Computed values

When BaBi2O6 in P-31m (face: (0 0 1)) is calculated with r²SCAN, with faces that PET-OMat relaxed and DFT didn't, the formation energy ΔE_f of a 5 nm nanocrystal, based on slabs optimized with a machine-learning force field alone is -1.414 eV/atom.

We ran our DFT code (r²SCAN) on chlorine on the (111) silicon face of zinc-blende SiC and found that its ionization potential is 6.89 eV and its χ is 5.18 eV.

When Rh(AsF6)F2 in P-1 is calculated with hybrid DFT (HSE06), the theoretical minimum vertical gap between the valence and conduction bands is 3.44 eV.

We ran DFT (r2SCAN) on Ca4PtO6 in R-3c and found that its density is 5.34 g cm⁻³, its formation energy ΔE_cp relative to the most competing phases is 5 meV atom⁻¹ and its crystal binding energy relative to isolated atoms is 5.40 eV/atom.

When BaGaF5 in P212121 is calculated with DFT (r2SCAN), the volume is 13.9 Å3/atom. In experiments on it, the volume is 14.02 Å³/atom (diffraction).

When Li3AuRe4O8F16 in Pmm2 is calculated with r²SCAN+rVV10, the enthalpy of formation is -2.24 eV/atom.

We ran DFT (r2SCAN) on a (001)-oriented surface of HfMoGe in Pnma and found that its specific surface energy is 2.30 J m-2.

When AcAlSi in P-6m2 is calculated with DFT (PBEsol), the enthalpy of formation is -0.60 eV/atom.

We ran DFT (PBE) on the (0001) surface of 1T-NiTe2 in P-3m1 (no spin) and found that its specific surface energy is 0.13 J m-2.

When Ba3Lu2O5Se in P4/mmm is calculated with DFT (PBEsol), the magnetization M is 0.00 μB/atom.

When a (011)-oriented surface of Nd3Cu4Ge4 in Immm is calculated with PET-MAD, on a structure that it relaxed and DFT didn't, the MLIP adsorption energy E_ads of H at the MLIP-relaxed geometry is -0.42 eV.

We ran HSE06, with the vacuum from r²SCAN+rVV10 on the (100) surface of NbOBr2 in C2 and found that its HSE06 ionization potential is 6.37 eV and its hybrid-functional (HSE06) electron affinity at the most stable facet is 4.56 eV.

We ran r²SCAN+rVV10 on a (0001)-oriented surface of AcPtSn in P63/mmc and found that its specific surface energy is 1.24 J m-2.

When Si in Ge(001) at −1.5% strain under Br at Δμ = −0.05 eV is calculated with DFT (r2SCAN), the surface free energy γ_s is 0.283 J m-2, the critical Δμ for surface clearing is -0.834 eV, the separation from the nearest phase boundary is 0.73 eV and the segregation energy E_seg is -0.221 eV.

When Na8(O2)(PO4)2 in P-1 is calculated with DFT (PBEsol), the magnetization M is 0.00 μB/atom.

When a layer of AlSb on +1.45%-strained GaSb, starting with the cation plane is calculated with DFT (PBEsol), the barrier strain magnitude is 0.692 %.

We ran r²SCAN+rVV10 on a (001)-oriented surface of HfBeBi in P4/nmm and found that its specific surface energy is 0.21 J m-2.

When Sr3Sb2O3 in P63 is calculated with DFT (r2SCAN), the magnetization M is 0.00 μB/atom.

When TlPb2O2Br in P4mm is calculated with HSE06+D3, the volume is 23.1 Å3/atom.

When Ba2Hf5Be12 in R-3m is calculated with DFT (r2SCAN), the density is 6.73 g cm⁻³, the formation energy ΔE_cp relative to the most competing phases is 118 meV atom⁻¹, the crystal binding energy relative to isolated atoms is 4.36 eV/atom and the density of states at the Fermi energy is 0.58 per eV per atom.

When KNi4Se2 in Cmmm is calculated with DFT (PBE), the magnetization M is 0.00 μB/atom.

We ran DFT (r2SCAN) on UCo2GeSi in I4mm and found that its magnetization M is 0.06 μB/atom.

When TiTe3 in P63/mcm is calculated with rev-vdW-DF2, the enthalpy of formation is -0.38 eV/atom.

We ran VASP (PBE+U) on GaN containing calcium as an impurity and found that its trap energy E_T − E_V is 0.6873 eV, its DLTS peak temperature T_m is 289 K, its PL energy is 2.15 eV and its radiative electron capture rate constant is 0.171 10⁻¹³ cm³/s.